Simulation summary

r²SCAN run on AuIrO₄ (space group P2₁/c, No. 14) (remark: the magnetic order is undecided) finished: total magnetic moment per atom = 0.09 Bohr magnetons per atom
r²SCAN run on Mn4AlSnGe (space group P4/nmm) (remark: the magnetic order is undecided) finished: maximum atomic magnetic moment μ_max = 3.95 μ_B, μ_0M_s = 0.77 T, magnitude of the spin polarization at the Fermi level = 25 %, energy of the lowest non-ferromagnetic order relative to the ferromagnetic state = -71 meV per magnetic atom
r²SCAN run on TaFeAl2 (space group P1) finished: maximum atomic magnetic moment μ_max = 2.73 μ_B, μ_0M_s = 0.18 T, magnitude of the spin polarization at the Fermi level = 8 %, energy of the lowest non-ferromagnetic order relative to the ferromagnetic state = -25 meV per magnetic atom
HSE06 run on Al₆TaV₃O₁₆ (space group P-1, No. 2) finished: formation enthalpy = -2.98 eV/atom
r²SCAN run on rock-salt ThN (space group Fm-3m) finished: formation enthalpy = -1.73 eV/atom [lab value: formation enthalpy = -379 kJ/mol (298.15 K, derived from the decomposition pressure of Th3N4)]
r²SCAN run on Sr3NiZn2Sb4 (space group P21/m) finished: maximum atomic magnetic moment μ_max = 0.34 μ_B, μ_0M_s = 0.00 T, magnitude of the spin polarization at the Fermi level = 0.00 %, energy of the lowest non-ferromagnetic order relative to the ferromagnetic state = -8 meV per magnetic atom
r²SCAN+U run on Li₆MnO₄ (space group Pnma, No. 62) finished: B0 = 89 GPa
r²SCAN+U run on Fe₂O₃ (space group Pc, No. 7) finished: B0 = 170 GPa [lab value: Fe2O3 (hematite, R-3c): bulk modulus = 206.6 GPa (298 K, adiabatic)]
r²SCAN+D4 run on As₄Te₆ (space group I-4, No. 82) finished: volume per atom = 34.5 Å³/atom [lab value: As4Te6 (C2/m): volume = 28.47 Å³/atom (diffraction)]
r²SCAN run on ordered TlSn₀.₅Ge₀.₅Te₂ (space group I-42m, No. 121), (110) face finished: surface formation energy = 0.14 J m-2
r²SCAN run on ordered Cs₀.₂₅K₀.₅Li₀.₂₅Ge (space group Pnma, No. 62) finished: formation enthalpy = -0.34 eV/atom
r²SCAN+U run on Li₅Fe₂AlO₈ (space group C2, No. 5) (remark: the magnetic order is undecided) finished: maximum atomic magnetic moment μ_max = 3.35 μ_B, μ_0M_s = 0.71 T, energy of the lowest non-ferromagnetic order relative to the ferromagnetic state = 0.0 meV per magnetic atom
r²SCAN run on In₂Ge (space group P-1, No. 2) finished: total magnetic moment per atom = 0.00 Bohr magnetons per atom
r²SCAN run on LiAgFeNbO5 (space group Pca21) finished: formation enthalpy = -2.00 eV/atom
r²SCAN+rVV10 run on WC-type TaAs finished: formation enthalpy = -0.66 eV/atom
r²SCAN run on CoNi (space group P-6m2, No. 187) finished: formation enthalpy = 0.01 eV/atom
r²SCAN+rVV10 run on SnMoO5 (space group Pbcn) finished: volume per atom = 12.1 Å³/atom
r²SCAN+rVV10 run on Mg₂(BO₃)(OH) (space group P2₁, No. 4), (100) face finished: surface formation energy = 0.58 J m-2
r²SCAN+rVV10 run on CoSi2Bi (space group P4/nmm) finished: volume per atom = 17.9 Å³/atom
r²SCAN run on GeN (space group Cmc21) finished: calculated Eg = 1.31 eV
r²SCAN run on YCr (space group P4/nmm, No. 129) finished: density = 4.85 g/cm^3, energy relative to competing phases = 89 meV per atom, atomization energy per atom = 3.71 eV/atom, DOS at the Fermi level = 0.74 per eV per atom
r²SCAN run on Sr₄CaSi₂ (space group P6₃/mmc, No. 194) finished: total magnetic moment per atom = 0.00 Bohr magnetons per atom
r²SCAN run on Sr₃SnOS₄ (space group Pca2₁, No. 29) finished: formation enthalpy = -2.03 eV/atom
r²SCAN run on TaNb2O5 (space group Cm) finished: formation enthalpy = -2.65 eV/atom
r²SCAN+rVV10 run on RbB4CN3 (space group Amm2) finished: density = 2.39 g/cm^3, atomization energy per atom = 6.37 eV/atom
r²SCAN+U run on Ti₂RuO₅ (space group Pmn2₁, No. 31) finished: maximum atomic magnetic moment μ_max = 0.93 μ_B
r²SCAN+rVV10 run on GeSb₂S₇ (space group P-42₁m, No. 113) finished: volume per atom = 28.6 Å³/atom
r²SCAN run on La₂ScNiPt₂C₄ (space group P4/mmm, No. 123) (remark: the magnetic order is undecided) finished: total magnetic moment per atom = 0.06 Bohr magnetons per atom
HSE06 run on Ca₆AuO₈ (space group I4/mmm, No. 139) finished: calculated Eg = 1.88 eV
HSE06 run on Ni4CoGeO8 (space group F-43m) finished: total magnetic moment per atom = 0.21 Bohr magnetons per atom
HSE06+D3 run on YTaF₈ (space group P-1, No. 2) finished: calculated Eg = 7.46 eV
r²SCAN run on NiB₃ (space group P2₁, No. 4) finished: density = 4.79 g/cm^3, energy relative to competing phases = 87 meV per atom, atomization energy per atom = 5.84 eV/atom, DOS at the Fermi level = 0.28 per eV per atom